DFT results

According to PET-MAD-S 1.6 (machine-learned potential), the (100) surface of MgAgCu in P4/nmm (7.6 Å film) has a surface energy of 1.25 J/m².
At the r2SCAN meta-GGA level, a neutral Rh monovacancy (V_Rh) (11-fold site) in hexagonal ScRh6As4 in P-6m2 (33-atom host supercell, chemical potentials taken from the elemental phases) shows a formation energy of 0.77 eV.
At the r2SCAN meta-GGA level, a (110) slab of tetragonal Zr2NbPd in P4/mmm (d_slab = 7.1 Å) shows a work function of 4.07 eV.
According to SOGGA, a (11-20) slab of rhombohedral FeIr2Pd in R3m (d_slab = 8.1 Å) has a net magnetic moment of 0.65 μB per atom.
According to HSE06 hybrid DFT, a neutral Ge monovacancy (V_Ge) in tetragonal YRu2GeP in I4mm (cell size N_atoms = 25) has a density of states within about 0.4 eV of the Fermi level of 0.405 states/eV per atom.
At the DFT (PBEsol) level, tetragonal Cs2TiBr5I in I4mm shows a calculated widest gap near the Fermi level of 1.081 eV and a calculated gap between filled and empty levels of 1.081 eV.
According to DFT (PBEsol), Te2SeSO8 in Cm (remark: doubtful) has a hole mass (harmonic mean over directions) of 2.688 m_e.
According to DFT-LDA, K2SnSe3 in P-1 has a calculated widest gap near the Fermi level of 1.548 eV and a calculated gap between filled and empty levels of 1.548 eV.
At the HSE06 hybrid DFT level, a (100) slab of tetragonal Mg2Rh2Si in P4/mbm (d_slab = 6.1 Å) shows a density of states within about 0.2 eV of the Fermi level of 0.525 states/eV per atom.
At the r2SCAN+rVV10 level, a neutral Se interstitial in PtPd3Se8 in C2/m (36-atom cell, from the pure elements) (remark: doubtful: the cell, or its vacuum, may be too small for this result) shows a formation energy of 1.94 eV.
At the DFT (PBEsol) level, a neutral Rh monovacancy (V_Rh) (site 1 of 2) in orthorhombic BaRh3Ge2 in Imma (cell size N_atoms = 36) shows a mean outward shift of the defect site's first shell of neighbours of 0.006 Å and a largest shift of a host atom of 0.111 Å.
According to PET-OMAD-S (machine-learned potential), tetragonal CsSrSb in P4/nmm has a bulk modulus of 16 GPa.
According to optB88-vdW, B replacing C (B_C) in hexagonal Y2CN2O2 in P63/mmc (1 of 6 replaced) has a net spin moment of the cell of 1 μB and a largest spin moment on one atom of 0.336 μB.
At the HSE06 hybrid DFT level, a (001) film of MnO2 (about 10 Å thick) (remark: not the ground state) shows a largest spin moment on one atom of 2.777 μB.
At the OFR2 level, a (11-20) slab of hexagonal Ni2SnSb in P-6m2 (d_slab = 9.8 Å) shows a density of states within about 0.2 eV of the Fermi level of 0.621 states/eV per atom.
According to r2SCAN meta-GGA, the (010) surface of PbCd3S4 in Cm (4.2 Å film) (remark: doubtful: this method may have relaxed the cell to another structure than the given one) has an ionization potential of 5.83 eV.
According to HISS+SOC, the (010) surface of ZnInNO in Pmc21 (5.8 Å film) (remark: doubtful: the cells may differ in a second way, such as a distortion that only some of them made, so their differences needn't come from the stated change) has an electron affinity of 3.68 eV.
According to HSE06 hybrid DFT, monoclinic Al6P5Sb in C2 has a volume of 21.8 Å³ per atom.
According to DFT-LDA, a sheet of TiSTe in P2/m (2 layers) has a density of states within about 0.2 eV of the Fermi level of 0.311 states/eV per atom.
At the r2SCAN meta-GGA level, chalcopyrite CdSnAs2 in I-42d shows a lattice constant a of 6.155 Å and a lattice constant c of 12.00 Å. Experiment gives it a = 6.089, c = 11.925 Å (chalcopyrite, 298 K).
At the HSE06 hybrid DFT level, monoclinic Ba3Sr2SnS6 in C2 shows a mean distance from Ba to its 6 nearest neighbours of 3.158 Å and a mean distance from Sr to its 6 nearest neighbours of 3.053 Å.
At the DFT (PBEsol) level, a (100) slab of tetragonal ordered AgIn0.5Ga0.5Te2 in I-42m (d_slab = 12.5 Å) shows an ionization potential of 4.63 eV.
According to rVV10, a (110) slab of orthorhombic UAu2Al2 in Cmme (d_slab = 8.5 Å) (remark: not the ground state) has a calculated band gap of 0.00 eV.
According to DFT (PBEsol), Y replacing Pd (Y_Pd) in MoSi2-type Ti2Pd in I4/mmm (1 of 9 replaced) has a substitution energy of 2.81 eV.
At the HSE06 hybrid DFT level, a neutral As monovacancy (V_As) (site 2 of 2) in monoclinic In5N2As2Sb in Cm (cell size N_atoms = 30) shows a density of states within about 0.4 eV of the Fermi level of 0.090 states/eV per atom.
At the r2SCAN+D3(BJ) level, a sheet of triclinic Bi4Sb2S2Te7 in P1 (1-layer slab) shows a calculated smallest direct gap of 1.281 eV.
At the r2SCAN+D3(BJ)-ATM level, CdGeO3 perovskite in Pnma shows a volume of 10.2 Å³ per atom. When CdGeO3 (C2/c) is measured, the volume is 13.41 Å³/atom (diffraction).
According to HLE17, monoclinic ordered BeSnP0.5As1.5 in C2 has a hole mass (harmonic mean over directions) of 0.212 m_e.
At the HSE06 hybrid DFT level, S replacing As (S_As) (site 2 of 3) in monoclinic ordered InP0.2As0.6Sb0.2 in C2 (1 of 9 replaced) shows a calculated gap between filled and empty levels of 0.000 eV.
According to HSE06 hybrid DFT, YZrZn in Cmcm has a density of states within about 0.4 eV of the Fermi level of 0.636 states/eV per atom.
At the r2SCAN meta-GGA level, a (11-20) slab of rhombohedral MgLa2SnO6 in R-3 (d_slab = 8.5 Å) shows an electron affinity of 2.99 eV.
At the r2SCAN+rVV10 level, Ge substituting for Al (site 2 of 2) in AgCu15Al4 in P4/mmm (25% Ge) shows a density of states within about 0.4 eV of the Fermi level of 0.281 states/eV per atom.